At the GGA-PBE level, K2WCl6 (space group Fm-3m) (at 1 GPa) shows a mean atomic volume of 26.1 Å^3/atom.
According to rev-vdW-DF2, h-boron nitride (+1% (0001) biaxial strain) has a mean atomic volume of 9.1 Å^3/atom. Experimentally, unstrained BN (P63/mmc) has a volume of 9.04 Å³/atom (diffraction).
According to r²SCAN, In$_2$Ga$_2$AlN$_5$ (space group I$\bar{4}$m2) has a mean atomic volume of 12.7 Å^3/atom.
According to DFT-LDA, W$_3$MoS$_6$Se$_2$ (space group Imm2) (+1% (010) biaxial strain) has a mean atomic volume of 18.0 Å^3/atom.
According to SCAN, Pb2Au (space group I4/mcm) has a mean atomic volume of 25.6 Å^3/atom. Measurements on it find a volume of 25.13 Å³/atom (diffraction).
At the GGA-PBEsol level, NiO (nickel oxide) (space group P4$_2$/mmc) (-2% uniaxial strain parallel to [100]) shows a mean atomic volume of 9.5 Å^3/atom. Experimentally, unstrained NiO (Fm-3m) has a volume of 9.08 Å³/atom (diffraction).
At the GGA-PBEsol level, Ca2HfMnBi4 (space group P-4m2) shows a mean atomic volume of 26.9 Å^3/atom.
At the SevenNet-l3i5+D3(BJ) (machine-learned potential) level, WS$_3$ (tungsten trisulfide) (space group P4/nmm) (remark: doubtful: it relaxed to a cell whose proportions differ from the given one's by over 8%) shows a mean atomic volume of 29.8 Å^3/atom.
According to PBE+D3(BJ), In$_3$GaSe$_4$ (space group P3m1) has a mean atomic volume of 28.2 Å^3/atom.
According to GFN1-xTB (tight binding), AlB$_3$N$_4$ (space group Imm2) (at 1 gigapascals) (remark: doubtful: it relaxed to a cell whose proportions differ from the given one's by over 8%) has a mean atomic volume of 10.8 Å^3/atom.
According to MACE-MPA-0 (machine-learned potential), SnSi$_2$ (space group Fm$\bar{3}$m) has a mean atomic volume of 22.4 Å^3/atom.
At the GGA-PBEsol level, Ta$_2$Nb$_3$As$_5$ (space group C2/m) shows a mean atomic volume of 18.3 Å^3/atom.
At the WC level, Ni$_2$GeSi (space group Pmc2$_1$) shows a mean atomic volume of 12.6 Å^3/atom.
At the GFN1-xTB (tight binding) level, Ti$_4$AlN$_3$ MAX phase (+3% (0001) biaxial strain) shows a mean atomic volume of 10.6 Å^3/atom. In the lab, unstrained Ti4AlN3 (P63/mmc) shows a volume of 11.33 Å³/atom (diffraction).
At the GGA-PBE level, Ag$_5$CuSn$_2$ (space group Pmm2) (-3% (100) biaxial strain) shows a mean atomic volume of 18.2 Å^3/atom.
According to PET-OMat-S (machine-learned potential), Pb2HfTiO6 (space group P4mm) (at 15 GPa) has a mean atomic volume of 12.5 Å^3/atom.
According to rev-vdW-DF2, HfZrSe$_3$Te (space group P3m1) (-1.5% (0001) biaxial strain) has a mean atomic volume of 25.6 Å^3/atom.
At the SevenNet-0 (machine-learned potential) level, Nb2O5 (space group Cmmm) (+1.6% uniaxial strain along [100]) shows a mean atomic volume of 14.5 Å^3/atom. Experiment gives unstrained Nb2O5 (C2/c) a volume of 11.91 Å³/atom (diffraction).
At the PET-MAD-S 1.6 (machine-learned potential) level, InGa2P3 (space group Imm2) (-1% biaxial strain in the (001) plane) shows a mean atomic volume of 21.7 Å^3/atom.
At the PET-OMAD-S (machine-learned potential) level, Al$_5$InN$_6$ (space group P4/mmm) shows a mean atomic volume of 9.2 Å^3/atom.
According to PET-OMat-S+D3(BJ) (machine-learned potential), Mo2Se3Te (space group P3m1) (P3m1 order with 6% unlike pairs) has a mean atomic volume of 20.8 Å^3/atom.
At the revPBE level, HgSnN2 (space group R3m) (+1.2% uniaxial strain along [11-20]) shows a mean atomic volume of 17.6 Å^3/atom.
At the rigid-ion Morse (force field) level, BaSrTi$_2$O$_6$ (BST50) (space group P4/mmm) (+2.4% uniaxial strain parallel to [100]) shows a mean atomic volume of 12.6 Å^3/atom.
At the GGA-PBEsol level, Y2Sc3N5 (space group C2/m) (-1.5% uniaxial strain along [100]) shows a mean atomic volume of 12.3 Å^3/atom.